Calculated properties

Cd4Zn4S7Te (Pm), Li substituting for Zn (site 1 of 4), 1 in 8 by HSE06 (remark: doubtful: it includes the strain energy of another functional's geometry) -> energy of substitution 0.19 eV
alpha-TeO2 (P41212), H substituting for O, 1 in 16 by PBEsol -> total spin magnetic moment of the cell 1 μ_B, highest spin magnetic moment among all atomic sites 0.119 μ_B
Li2ZnSi (F-43m) by SevenNet-l3i5 (machine-learned potential) -> average volume per atom 13.9 Å³ per atom; vs measured: Li2ZnSi (P-3m1): volume = 16.06 Å³/atom (diffraction)
ZrRb2Br3Cl3 (Fmm2) by HSE06 (remark: doubtful: the cell and its end members may not have kept one structure) -> alloy formation enthalpy from the Fm-3m parent compounds Rb2ZrBr6 and Rb2ZrCl6 2.103 meV per atom
ZnAu2At4(101) (I-42m), 11.4-Å-thick slab by HSE06 -> electron affinity 3.80 eV
Sn4AgPt3La2 (P-4m2), bismuth replacing tin (BiSn) (site 2 of 3), 1 in every 16 substituted by PBEsol -> energy of substitution 0.90 eV
AuPd7 (Fm-3m), nickel replacing palladium (NiPd) (next to 2 Au and 10 Pd), 1 in every 28 substituted by HSE06 -> electronic density of states near the Fermi level (within about 0.4 eV) 0.582 states/eV per atom, spin polarization near EF -68.17 %, highest spin magnetic moment among all atomic sites 1.476 μ_B
alpha-cristobalite GeO2 (P41212), (100) surface, 5.0 Å film by r²SCAN+rVV10 -> specific surface energy 0.73 J m⁻²
FeNaK3Cl6 (R-3c) by sX-LDA (remark: doubtful: the cell's symmetry or starting geometry may have kept it from a lower structure) -> theoretical widest DOS gap near the Fermi level EF 3.722 eV, theoretical energy gap between occupied and unoccupied states 3.722 eV
InScTe2(10-10) (R-3m), 10.8-Å-thick slab by N12 -> E_vac − EF 3.42 eV
Cu2Au3Pd3 (Immm) by HSE12 -> electronic density of states near the Fermi level (within about 0.2 eV) 0.159 states/eV per atom
Ni2RhSc3SiGe2 (Amm2) by MS0 -> electronic density of states near the Fermi level (within about 0.4 eV) 0.478 states/eV per atom